When BiFeO4 (I41/a) is calculated with r²SCAN+U, the O 2p PDOS per atom integrated over occupied states is 5.0 and the mean energy of the filled oxygen 2p states measured from the valence band edge is -2.33 eV.

When CoCr2Ti3(PO4)6 (P1, No. 1) is calculated with r²SCAN+U, the cell volume per atom is 12 Å3/atom.

We ran r²SCAN+rVV10 on InPoI (P21/c) and found that its calculated Eg (direct) is 1.56 eV and its calculated Eg (with SOC) is 1.02 eV.

We ran r²SCAN on Mg3Pt3In (R-3m, No. 166) and found that its ΔEf is -0.7 eV atom⁻¹.

When PaGeSe3 (Pmc21) is calculated with r²SCAN+rVV10 shifted to the HSE06 gap, the calculated absorption onset relative to the band gap is 0.03 eV, the photon energy at which the direct absorption coefficient reaches 10 μm⁻¹ is 1.09 eV, the direct contribution to the absorption coefficient at 589 nm is 14 per μm and the ideal PCE at 0.5 μm absorber thickness (direct transitions only) is 16.7 %.

We ran r²SCAN+U on Li2CePuCl8 (P2/m, No. 10) and found that its μ_0M_s is 0.22 T.

We ran r²SCAN+rVV10 on BaAg2U2S7 (I4/mmm, No. 139) and found that its Ag 4d PDOS per atom integrated over occupied states is 9.7, its centroid of the occupied Ag 4d PDOS (EF = 0) is -4.16 eV, its Ba 5p PDOS per atom integrated over occupied states is 6.0, its centroid of the occupied Ba 5p PDOS (EF = 0) is -13.70 eV, its U 6d PDOS per atom integrated over occupied states is 2.7 and its U 5f PDOS per atom integrated over occupied states is 2.9.

When Rb2ZrW3O12 (C2, No. 5) is calculated with r²SCAN shifted to the HSE06 gap, the photon energy at which the direct absorption coefficient reaches 1 μm⁻¹ is 4.66 eV, the calculated absorption onset relative to the band gap is 0.25 eV, the photon energy at which the direct absorption coefficient reaches 10 μm⁻¹ is 5.15 eV, the direct contribution to the absorption coefficient at 589 nm is 0.00 per μm and the ideal PCE at 0.5 μm absorber thickness (direct transitions only) is 0.0 %.

When TiZn6Al (Cmmm, No. 65) is calculated with r²SCAN, the elastic stiffness C44 is 26.0 GPa, the elastic stiffness C55 is 76.5 GPa and the elastic stiffness C66 is 65.6 GPa.

When CuPdTeO6 (C2/c, No. 15) is calculated with r²SCAN, the electron DOS effective mass is 3.1 m0, the 300 K effective density of conduction-band states NC is 1.3e+20 cm⁻³, the energy offset of the next same-spin conduction band is 1.00 eV, the effective hole mass is 3.5 m0, the valence band DOS mass is 7.2 m0 and the Nv at 300 K is 4.9e+20 cm⁻³.

When CaAgAuAl2 (Imm2, No. 44) is calculated with r²SCAN, the ΔEf is -0.4 eV atom⁻¹.

When TiRh3Ga2 (P4/mmm, No. 123) is calculated with r²SCAN, the CIELAB lightness L* is 76, the CIE a* is 0.00, the CIELAB b* is 3 and the chroma (C*ab) is 3.

We ran r²SCAN on Ir4CuGa3 (I4/mmm, No. 139) and found that its calculated bandgap is 0.0 eV.

We ran r²SCAN on BaBiRuO6 (P312, No. 149) and found that its electron DOS effective mass is 5.6 m0, its 300 K effective density of conduction-band states NC is 3.3e+20 cm⁻³, its energy offset of the next same-spin conduction band is 0.26 eV, its effective hole mass is 24 m0, its valence band DOS mass is 18 m0 and its Nv at 300 K is 1.9e+21 cm⁻³.

When PrBS3 (Pna21) is calculated with r²SCAN, the elastic stiffness C11 is 67.2 GPa, the elastic stiffness C12 is 52.9 GPa, the elastic stiffness C13 is 47.8 GPa, the elastic stiffness C22 is 90.3 GPa, the elastic stiffness C23 is 40.2 GPa and the elastic stiffness C33 is 97.2 GPa.

We ran r²SCAN on ScMgCu (P-62m) and found that its Bader volume averaged over Sc sites is 13.5 Å^3, its Bader volume averaged over Mg sites is 7.5 Å^3 and its Bader volume averaged over Cu sites is 34.8 Å^3.

When Li2SeBr6 (P-31m, No. 162) is calculated with r²SCAN+rVV10 shifted to the HSE06 gap, the no(589 nm) is 2.80 and the refractive index for 589 nm light polarised parallel to the c-axis is 2.68.

We ran r²SCAN+SOC on Ag4RhF7 (F-43m, No. 216) and found that its valence-band ΔSO is 0.21 eV, its magnitude of the valence-band spin splitting is 7 meV and its spin splitting ΔCB is 0.00 meV.

We ran r²SCAN on ThCoGe (Cmcm, No. 63) and found that its Th 6d PDOS per atom integrated over occupied states is 2.8, its centroid of the occupied Th 6d PDOS (EF = 0) is -2.49 eV, its Th 5f PDOS per atom integrated over occupied states is 0.5, its centroid of the occupied Th 5f PDOS (EF = 0) is -1.45 eV, its Co 3d PDOS per atom integrated over occupied states is 7.9 and its centroid of the occupied Co 3d PDOS (EF = 0) is -1.66 eV.

We ran r²SCAN on Ti2Pd3Ag (P4mm, No. 99) and found that its density of states at the Fermi energy is 0.36 per eV per atom.

When TlHg2TcCl8 (P-1, No. 2) is calculated with r²SCAN+rVV10, the Tc–Cl nearest-neighbor distance is 2.37 angstrom, the Hg–Cl nearest-neighbor distance is 2.43 angstrom and the Tl–Cl nearest-neighbor distance is 3.11 angstrom.

We ran r²SCAN on MgZnAl4 (Cmc21) and found that its reflectance trough wavelength is 720 nm and its dip reflectance is 82 %.

We ran HSE on ZnInF5 (C2/c, No. 15) and found that its calculated Eg (direct) is 5.65 eV and its calculated Eg (with SOC) is 5.65 eV.

We ran r²SCAN on Mn2Cu4InSn (R-3m, No. 166) and found that its unscreened Drude plasma energy is 6.53 eV, its minimum unscreened plasma energy over polarizations is 6.40 eV, its lowest bulk plasmon energy is 13.45 eV, its negative of the ratio of the real to the imaginary part of the permittivity at 633 nm is 0.08, its opaque-surface solar absorptance α_sol is 40 % and its visible light transmittance of a 10 nm film is 31 %.

We ran r²SCAN on Mg4IrPdGe2 (P-6m2) and found that its Ge 4p PDOS per atom integrated over occupied states is 3.6 and its centroid of the occupied Ge 4p PDOS (EF = 0) is -3.55 eV.

We ran r²SCAN on Mn2Rh3Sn (Cmmm) and found that its net magnetization is 1.6 Bohr magnetons per atom.

When Ba2BiFeS5 (Pnma, No. 62) is calculated with HSE, the calculated bandgap is 2.2 eV. In the lab, it shows a band gap of 1.28 eV (orthorhombic Pnma, powder, UV-vis-NIR absorption).

When LaIr4Zn8 (I4/mmm) is calculated with r²SCAN, the DOS at the Fermi level (SOC included) is 0.37 per eV per atom and the cohesive energy with SOC is 3.53 eV atom⁻¹.

We ran r²SCAN on Pd5CuAu6 (Cmmm, No. 65) and found that its reflectance at 450 nm is 52 %, its reflectance at 550 nm is 60 %, its reflectance at 633 nm is 65 % and its reflectance at 650 nm is 66 %.

We ran r²SCAN+rVV10 shifted to the HSE06 gap on thallic bromide (R-3, No. 148) and found that its calculated absorption onset relative to the band gap is 0.13 eV, its photon energy at which the direct absorption coefficient reaches 10 μm⁻¹ is 2.85 eV, its direct contribution to the absorption coefficient at 589 nm is 0.00 per μm and its ideal PCE at 0.5 μm absorber thickness (direct transitions only) is 10.7 %.

We ran r²SCAN+rVV10 shifted to the HSE06 gap on K2Ba3Br8 (Cmmm) and found that its photon energy at which the direct absorption coefficient reaches 1 μm⁻¹ is 5.39 eV, its calculated absorption onset relative to the band gap is 0.25 eV, its photon energy at which the direct absorption coefficient reaches 10 μm⁻¹ is 5.47 eV, its direct contribution to the absorption coefficient at 589 nm is 0.00 per μm and its ideal PCE at 0.5 μm absorber thickness (direct transitions only) is 0.0 %.

When Tl2ScPaTe4 (P2/m, No. 10) is calculated with r²SCAN+rVV10, the density of states at the Fermi energy is 0.33 per eV per atom.